Task: estimate the r2SCAN result for the Ti5Pd3 (110) surface (P4/mmm, #123) (slab thickness = 4.1 Å).
Answer: mean nearest-neighbour distance 2.610 angstrom, distance between the top and bottom atomic planes of the slab 2.360 angstrom and closest atom–atom distance 2.587 angstrom

Task: estimate the r2SCAN+SOC result for the Ta3Mo (100) surface (Pmma, #51) (slab thickness = 9.2 Å).
Answer: WF 4.79 eV

Q: What does PET-OMat-S (machine-learned potential) give for SrB2C2 (P4/mbm, #127)?
A: The heat of formation is -0.32 eV atom⁻¹.

Task: estimate the HLE16 result for CuAg3Cd2Si2Te8 (C2, #5) (remark: doubtful).
Answer: hole effective mass (harmonic mean over directions) 0.375 m_e

Task: estimate the WC result for NiPO4 (I4_1md, #109).
Answer: highest spin magnetic moment among all atomic sites 0.828 μ_B

Q: What does HSE06 give for an O substitutional on S (site 2 of 3) in wurtz-stannite Cu2ZnSiS4 (1 of 16 replaced)?
A: The ΔE_sub is -1.50 eV.

Q: What does PBEsol give for Ti5MoRu4 (P4/mmm, #123)?
A: The c33 is 398.2 GPa, the c44 is 82.85 GPa, the Hill-averaged Poisson ratio is 0.308, the aggregate compressional wave velocity VP is 6.423 km/s, the polycrystalline shear wave velocity is 3.382 km/s and the Debye temperature ΘD from the average sound velocity is 463.1 K.

Q: What does r2SCAN+D3(BJ) give for the CdHg3ZnTe5 (11-20) surface (R3m, #160) (slab thickness = 6.8 Å) (remark: doubtful: it includes the strain energy of another functional's geometry)?
A: The surface energy is 0.31 J m⁻².

Task: estimate the MS-B86bl result for UGeO4 (I41/a).
Answer: net magnetic moment μ 0.33 μB per atom

Task: estimate the SCAN+rVV10 result for SiGe (Pmma, #51).
Answer: calculated band-gap energy 0.61 eV
In the lab, Si0.5Ge0.5 (alloy, amorphous) shows an optical gap of 1.43 eV (film, hydrogenated a-Si,Ge:H, about 50 at.% Ge, magnetron sputtered, Tauc plot).

Task: estimate the HSE06 result for SnO2 (P6_322, #182).
Answer: average volume per atom 24.8 Å³/atom
In experiments on SnO2 (P42/mnm), the volume is 11.92 Å³/atom (diffraction).

Task: estimate the SevenNet-0 (machine-learned potential) result for the Ba2ThCu2Se5 (010) surface (C2/m, #12) (slab thickness = 4.2 Å).
Answer: surface energy 0.39 J m⁻²

Q: What does r2SCAN give for the neutral C vacancy (next to 1 Hf and 5 Ta) in HfTa3C4 (Cmmm, #65) (simulation box of 32 atoms)?
A: The mean outward displacement of first-shell atoms from the defect site is 0.085 angstrom and the maximum change in position of a host atom is 0.111 angstrom.

Q: What does HISS+SOC give for Co4Hf2SiGe3 (Amm2, #38)?
A: The DOS near EF (about ±0.4 eV) is 0.286 states/eV per atom.

Task: estimate the PBEsol result for Mo substituting for Zr (next to 3 Si and 4 Zn) in Zr2ZnSi (C2) (1 in 14).
Answer: DOS near EF (about ±0.4 eV) 0.635 states/eV per atom

Q: What does BEEF-vdW give for FeCo4Ni8 (C2/m)?
A: The net magnetic moment μ is 1.10 μB per atom.